C4H7BrINS2 (No. 9), -4.5% strain along the [100] axis, no transverse cell relaxation / M08-HX / calculated band gap E_g: 5.96 eV
CoZnK2H6 (No. 164) / rev-vdW-DF2+SOC / calculated band gap E_g: 0.00 eV
Au2Rh2Ca4CN (No. 139), lattice parameters set to Sr4Rh2Au2CN values / r2SCAN+SOC / calculated band gap E_g: 0.00 eV
LiZrNiIn (P-43m) / SG4 / calculated band gap E_g: 0.00 eV
bcc Sr, -1.5% biaxial strain parallel to (111) / PBEsol / calculated band gap E_g: 0.00 eV [lab value: unstrained Sr (fcc, Fm-3m): band gap 0 eV (a metal, no gap)]
Al6RuCu5 (No. 65) / HSE06 / calculated band gap E_g: 0.00 eV
C16H8N2 (P-1), at 2 GPa / DD-r2SCANH / calculated band gap E_g: 2.58 eV
InNa5F8 (No. 166), relaxed from R-3m / mTASK / calculated band gap E_g: 7.82 eV
Co2Fe5 (No. 12) / PBEsol+SOC / calculated band gap E_g: 0.00 eV
C4Cl3CoO4Ge (No. 146) / HSE06+D3(BJ) / calculated band gap E_g: 4.64 eV
InPS3Se (No. 1) / r2SCAN / calculated band gap E_g: 2.56 eV
SnHfS2Se2 (No. 10) / HSE06+D3(BJ) (remark: doubtful) / calculated band gap E_g: 0.36 eV
KSrCO3F (P-6m2), -3% biaxial strain in the (0001) plane / HSE06@PBE / calculated band gap E_g: 6.09 eV [lab value: unstrained KSrCO3F (P-6m2): optical gap 6.36 eV (single crystal, UV transmission cut-off wavelength)]
2H-CuGaO2 (P63/mmc), -1% uniaxial strain along [0001] / r2SCAN0 / calculated band gap E_g: 3.50 eV [lab value: unstrained CuGaO2 (delafossite): optical gap 3.6 eV (direct absorption edge)]
AuCl3 (No. 14), uniaxial [100] strain of -1.5% / HSEsol / calculated band gap E_g: 2.52 eV
SnPtZn (No. 216) / AM05 / calculated band gap E_g: 0.00 eV
HfCrF6 (No. 139), ferromagnetic / HSEsol / calculated band gap E_g: 3.65 eV
ordered PbCdS0.5Se1.5 (No. 8) / PBEsol / calculated band gap E_g: 0.35 eV
LiAu3La4 (No. 25) / vdW-DF-cx / calculated band gap E_g: 0.00 eV
Sn4Ir6Pd (No. 156), lattice parameters set to PdNi6Sn4 values / GAM / calculated band gap E_g: 0.00 eV
Ca8Te3SeF8 (No. 12) / HSE06 / calculated band gap E_g: 2.53 eV
RuAg2Cu3 (P3m1) / vdW-DF-C09 / calculated band gap E_g: 0.00 eV
ReTa3S8 (No. 187), +4.5% biaxial strain parallel to (0001) / r2SCAN+D3(BJ) / calculated band gap E_g: 0.00 eV
BaLi2Si (P63/mmc) / TM / calculated band gap E_g: 0.00 eV
ordered Mg0.25Hg0.75Se0.75Te0.25 (No. 156), -1.5% biaxial strain parallel to (11-20) / r2SCAN / calculated band gap E_g: 0.00 eV
TiTeSe4O12 (No. 2) / sX-LDA / calculated band gap E_g: 2.98 eV
AuIr2Lu2YMg3 (No. 38) / HSE06 / calculated band gap E_g: 0.00 eV
ordered Cd0.75Hg0.25Te (No. 38) / HSE06 / calculated band gap E_g: 0.98 eV [lab value: Cd0.75Hg0.25Te (alloy, F-43m): optical gap 1.03 eV (film, electrodeposited, annealed at 300 C, optical absorption)]
C9H7N3 (No. 2) / DD-PBE0 / calculated band gap E_g: 3.84 eV
CdMg2GeS4 (No. 8), +1% biaxial strain parallel to (001) / rev-vdW-DF2 / calculated band gap E_g: 0.00 eV
Ni2CaSb2O4Se2 (No. 139) / r2SCAN+rVV10 / calculated band gap E_g: 0.00 eV
Cu2Pd3W (No. 123), -1% biaxial strain parallel to (001) / PBEsol / calculated band gap E_g: 0.00 eV